Simulation summary

crystal; symmetry; system; measured; functional; remark; mean atomic volume [Å³ per atom]
Ir3NiSi2; Fmmm; -; -; DFT (PBEsol); -; 14.1
defect chalcopyrite HgIn2Te4; -; -; volume 33.81 Å³/atom (diffraction); DFT (PBEsol); -; 34.5
Cd3MgS6Zn2; P3m1, #156; -1% biaxial strain in the (11-20) plane; -; DFT (r2SCAN); -; 22.8
SrTe3; P-421m, #113; at 2 GPa; -; SevenNet-0 (machine-learned potential); doubtful; 31.8
Al2CdO4; Imma, #74; -; -; HSE03; -; 10.5
elpasolite Cs2F6NaYb; -; -; -; DFT (r2SCAN); -; 17.8
Hg2CdTe3; P-3m1; -; -; DFT (r2SCAN); -; 28.3
Ag2MnS6Sb2; C2/m, #12; -; -; MACE-MPA-0 (machine-learned potential); -; 21.8